In experiments on GeNa2O3 (Cmc21), the volume is 13.78 Å³/atom (diffraction). At the HSE06 level, GeNa2O3 (Cmc21) shows a volume of 13.9 Å³ per atom.
At the DD-RSH-CAM with spin-orbit coupling level, thortveitite-type Sc2Ge2O7 (C2/m) shows a calculated excess of the least direct gap over the band gap by DD-RSH-CAM of 0.02 eV.
According to r2SCAN, Y3C2 (P-3m1) has a bulk modulus of 57 GPa.
According to HSE06 with spin-orbit coupling where it matters, at 300 K, cubic perovskite O3SnSr has a density-of-states mass of the electrons in HSE06 of 0.23 mₑ.
According to r2SCAN0, AlMg8O32Sc15 (R-3m) has a density of 3.59 g/cm³ and an energy above competing phases of 57 meV/atom.
At the RPBE level, In2PrSn(111) (P4/mmm) shows an adsorption energy of O by RPBE of -0.24 eV, an adsorption energy of CO by RPBE of -0.55 eV and an adsorption energy of O less that of CO by RPBE of 0.30 eV.
According to r2SCAN, BErNi2 (Pnma) (remark: 4f moments left out) has a net magnetic moment of 0.00 μB per atom.
According to r2SCAN, Mg40N32PbZn7(010) (Imm2) has a surface energy of 0.99 J/m².
According to r2SCAN+rVV10, Zr3GaO (Pnma) has a bulk modulus of 152 GPa.
At the DD-RSH-CAM with spin-orbit coupling level, O4SnZn2 (P4122) shows a calculated band gap of 4.71 eV.
Measurements on HfGeO4 (I41/a) find a volume of 10.34 Å³/atom (diffraction). According to r2SCAN+rVV10, HfGeO4 (I41/a) has a volume of 10.3 Å³ per atom.
At the r2SCAN level, MgN2Nb (I41/amd) shows a density of 5.89 g/cm³, an energy above competing phases of 63 meV/atom, a cohesive energy of 5.68 eV/atom and a states at Fermi level of 0.22 per eV per atom.
At the the study of a defect (r2SCAN, against HSE06's band edges) level, the H_i defect in wurtzite GaN shows a defect's formation energy in mid-gap, under the growth that favours it of 1.91 eV.
At the r2SCAN level, C3La2N6 (R-3c) shows a bulk modulus of 68 GPa.
According to r2SCANh, Cd7P16Si8Sn (I-4) (NSP calculation) has a density of 3.94 g/cm³.
At the r2SCAN+rVV10 level, Gd3OTl (Pm-3m) shows a bulk modulus of 86 GPa.
At the HSEsol level, GeSb31Si16Zn16 (C2) shows a calculated band gap of 0.00 eV.
Measurements on Sr2ZnMoO6 (I4/m) find a volume of 12.46 Å³/atom (diffraction). According to r2SCAN+rVV10, Sr2ZnMoO6 (P21/c) has a volume of 12.3 Å³ per atom.
At the r2SCAN level, Mg2Nb2O8V (C2/c) shows a formation energy of -2.88 eV per atom.
According to r2SCAN, Th5Ge3 (P63/mcm) has a density of 10.29 g/cm³, an energy above competing phases of 58 meV/atom, a cohesive energy of 5.82 eV/atom and a states at Fermi level of 0.56 per eV per atom.
According to r2SCAN, Ba12O28Ru3Ti (P1) has a formation energy of -2.10 eV per atom.
According to r2SCAN+rVV10, Cd5OS4 (I-4m2) has a shear modulus of 15 GPa and a Young's modulus of 42 GPa.
At the r2SCAN+rVV10 level, PbSeSi4Te4(10-17) (R3m) shows a surface energy of 0.41 J/m².
According to r2SCAN, LuPt2Si2(103) (I4/mmm) has a surface energy of 1.20 J/m².